DFT results

| Crystal | Symmetry | Case | Functional | Result | experiment |
|---|---|---|---|---|---|
| rhombohedral Mn-Ni-Al compound MnNi2Al4 | No. 166 | - | DFT-r2SCAN | cell length a 4.091 angstrom; lattice parameter c 19.58 angstrom | - |
| Sr3Pt7Au2 | C2/m | In substituting for Au, 1 in 6 | DFT-r2SCAN | cell length a 9.593 angstrom; b-axis length 5.538 angstrom; lattice parameter c 9.532 angstrom; ⟨dNN⟩ (dopant site, 6-fold coordination) 2.778 angstrom; relative variation of the volume per atom 0.617 % | - |
| monoclinic ScNa3F6 | - | - | DFT-HSE06 | cell length a 5.601 angstrom; b-axis length 5.815 angstrom; lattice parameter c 9.827 angstrom | a = 5.595 Å (single crystal, single-crystal X-ray diffraction, on the paper's own axes) |
| Zr3Ta2C5 | - | (100) film, about 14 Å thick ({211} on the underlying cubic axes) | DFT-PBEsol | cell length a 3.225 angstrom; b-axis length 7.915 angstrom; mean nearest-neighbour distance 2.179 angstrom; thickness between the outermost atoms 12.80 angstrom | - |